Computed values

1. CaFe2Si4O12 (C2): r2SCAN+U net magnetic moment 0.00 μB per atom
2. Sr3CaTi4O12 (Pm): DFT (r2SCAN) net magnetic moment 0.00 μB per atom
3. Cu<sub>2</sub>Mg(PO<sub>4</sub>)<sub>2</sub> (No. 2): r2SCAN+U net magnetic moment 0.00 μB per atom
4. MgMo2O4 (Fd-3m): hybrid DFT (HSE06) net magnetic moment 0.00 μB per atom
5. Sr<sub>2</sub>BeO<sub>3</sub> (No. 15): DFT (r2SCAN) net magnetic moment 0.00 μB per atom
6. AgTi3Se6 (R-3): DFT (PBEsol) net magnetic moment 0.00 μB per atom
7. CrTi<sub>2</sub>O<sub>5</sub> (No. 2): r2SCAN+U net magnetic moment 0.00 μB per atom
8. cubic perovskite strontium ferrate(IV) (No. 221): DFT (r2SCAN) net magnetic moment 0.79 μB per atom [experimental value: saturation moment per atom = 0.7 μB (in a saturating field, 4 K, pulsed-field magnetization along [111])]
9. V4Al2CN (P-3m1): DFT (r2SCAN) net magnetic moment 0.00 μB per atom
10. Gd<sub>3</sub>ReO<sub>7</sub> (No. 63): DFT (r2SCAN) (remark: the magnetic order is undecided) net magnetic moment 0.00 μB per atom
11. Cu<sub>2</sub>Mn<sub>3</sub>O<sub>8</sub> (No. 12): hybrid DFT (HSE06) net magnetic moment 0.54 μB per atom
12. RuVTe3 (P21/m): r2SCAN+rVV10 net magnetic moment 0.00 μB per atom
13. GdTiO<sub>3</sub> (No. 62): DFT (r2SCAN) net magnetic moment 1.20 μB per atom [experimental value: saturation moment per atom = 1.16 μB (at high field, magnetization)]
14. Ba<sub>3</sub>Mn<sub>2</sub>O<sub>8</sub> (barium manganate(V)) (No. 166): DFT (r2SCAN) net magnetic moment 0.00 μB per atom
15. Fe<sub>6</sub>Ti<sub>4</sub>O<sub>15</sub> (No. 2): r2SCAN+U (remark: the magnetic order is undecided) net magnetic moment 0.64 μB per atom
16. B2CuMn2 (P4/mbm): DFT (r2SCAN) net magnetic moment 1.12 μB per atom
17. Zr<sub>8</sub>FeRh<sub>3</sub> (No. 21): DFT (r2SCAN) (remark: the magnetic order is undecided) net magnetic moment 0.19 μB per atom
18. Na<sub>8</sub>As<sub>2</sub>Se (No. 12): r2SCAN+rVV10 net magnetic moment 0.00 μB per atom
19. ScIr<sub>2</sub>Sn<sub>2</sub> (No. 59): DFT (r2SCAN) net magnetic moment 0.00 μB per atom
20. MoIrSi (No. 62): DFT (r2SCAN) net magnetic moment 0.00 μB per atom
21. YPt<sub>2</sub>B (No. 180): DFT (r2SCAN) net magnetic moment 0.00 μB per atom
22. Sc<sub>3</sub>Te<sub>2</sub> (No. 62): DFT (r2SCAN) net magnetic moment 0.00 μB per atom
23. FeTa<sub>2</sub>S<sub>6</sub> (No. 162): DFT (r2SCAN) (remark: the magnetic order is undecided) net magnetic moment 0.00 μB per atom
24. LaBO<sub>3</sub> (lanthanum borate) (No. 62): DFT (r2SCAN) net magnetic moment 0.00 μB per atom